Task: estimate the r²SCAN+U result for Zn5Co2O8 (R3m, #160).
Answer: bulk modulus B 163 GPa

Q: What does DFT-r2SCAN give for Ga2IrO6 (P312)?
A: The bulk modulus B is 204 GPa.

Q: What does r²SCAN+U give for K4Cu4OCl10 (C2/c)?
A: The bulk modulus B is 17 GPa.

Task: estimate the DFT-r2SCAN result for YNiBi (P4/nmm, #129).
Answer: bulk modulus B 76 GPa

Q: What does DFT-r2SCAN give for NbMoAs2 (P21/m)?
A: The bulk modulus B is 159 GPa.

Task: estimate the DFT-r2SCAN result for RaTi2Sb2 (I4/mmm).
Answer: bulk modulus B 45 GPa

Task: estimate the DFT-r2SCAN result for NiPd5 (C2/m, #12).
Answer: bulk modulus B 180 GPa

Q: What does r²SCAN+rVV10 give for CaCl2F8 (P4/mcc, #124)?
A: The bulk modulus B is 21 GPa.

Task: estimate the DFT-r2SCAN result for disilver sulfide (Ag2S) (Cmcm, #63).
Answer: bulk modulus B 36 GPa

Experiment gives MnCO3 (R-3c) a bulk modulus of 107 GPa (calcite structure, powder, 300 K, high-pressure energy-dispersive XRD).
Q: What does r²SCAN+U give for rhodochrosite (manganous carbonate) (R-3c, #167)?
A: The bulk modulus B is 110 GPa.

Q: What does DFT-r2SCAN give for LiNbMoB6 (R3m, #160)?
A: The bulk modulus B is 259 GPa.

Q: What does r²SCAN+U+rVV10 give for ZnMn2UO6 (R3)?
A: The bulk modulus B is 148 GPa.

Q: What does DFT-r2SCAN give for RbLu(SO4)2 (P2/c, #13)?
A: The bulk modulus B is 37 GPa.

Q: What does r²SCAN+U give for FeRuTcO6 (C2, #5)?
A: The bulk modulus B is 198 GPa.

Q: What does r²SCAN+U give for cavoite (CaV3O7)?
A: The bulk modulus B is 59 GPa.

When CrTaO4 (alloy, P42/mnm) is measured, the bulk modulus is 181 GPa.
Task: estimate the r²SCAN+U result for chromium(III) tantalate (CrTaO4) (I41md, #109).
Answer: bulk modulus B 233 GPa

Task: estimate the r²SCAN+U+rVV10 result for MoNBr2 (Ama2, #40).
Answer: bulk modulus B 30 GPa

Task: estimate the DFT-r2SCAN result for Nb2V3Sb4 (C2/m).
Answer: bulk modulus B 76 GPa

Q: What does DFT-r2SCAN give for Rb2K2TiSiF12 (P-3m1, #164)?
A: The bulk modulus B is 31 GPa.

Task: estimate the r²SCAN+U result for CdMn4O5 (I-4).
Answer: bulk modulus B 117 GPa

Task: estimate the DFT-r2SCAN result for Cr5Po2Te6 (P-3m1, #164).
Answer: bulk modulus B 43 GPa

Q: What does DFT-r2SCAN give for CuGa3Cr8Se16 (P-4m2, #115)?
A: The bulk modulus B is 73 GPa.

Task: estimate the DFT-r2SCAN result for W4Tc (P42/mmc).
Answer: bulk modulus B 318 GPa

Task: estimate the r²SCAN+U result for MgNiRuO4 (Imma, #74).
Answer: bulk modulus B 170 GPa

Q: What does DFT-r2SCAN give for Co2Pd7Te6 (C2, #5)?
A: The bulk modulus B is 78 GPa.

Q: What does r²SCAN+rVV10 give for LaRhO3 (Pnma)?
A: The bulk modulus B is 197 GPa.

Task: estimate the DFT-r2SCAN result for NbMn4Si2 (P42/mnm, #136).
Answer: bulk modulus B 131 GPa

Q: What does DFT-r2SCAN give for Ti3V2N5 (P63/mmc, #194)?
A: The bulk modulus B is 281 GPa.

Task: estimate the DFT-r2SCAN result for Ba2Mn2O5 (Ama2).
Answer: bulk modulus B 100 GPa

Task: estimate the DFT-r2SCAN result for Nb3Al3C (Fd-3m, #227).
Answer: bulk modulus B 188 GPa

Task: estimate the DFT-r2SCAN result for VFeRuGe (F-43m).
Answer: bulk modulus B 212 GPa

Q: What does DFT-r2SCAN give for Cs2HgO2 (I4/mmm)?
A: The bulk modulus B is 25 GPa.